We ran DFT (PBEsol) on Lu2 Ni1 S4 [Fd-3m, cubic] (remark: not the ground state) and found that its volume is 21 Å³ per atom.
When Co1 Ni4 Pt3 [P4/mmm, tetragonal] is calculated with DFT (PBEsol), the volume is 12 Å³ per atom.
We ran HSE06+D3(BJ) on C12H32N2O9 [C2, monoclinic] and found that its volume is 8 Å³ per atom. When it is measured, the volume is 8.25 Å³/atom (120 K, diffraction).
When A15 Nb3Au is calculated with HSEsol, the volume is 17 Å³ per atom. Experimentally, Nb3Au (Pm-3n) has a volume of 17.73 Å³/atom (diffraction).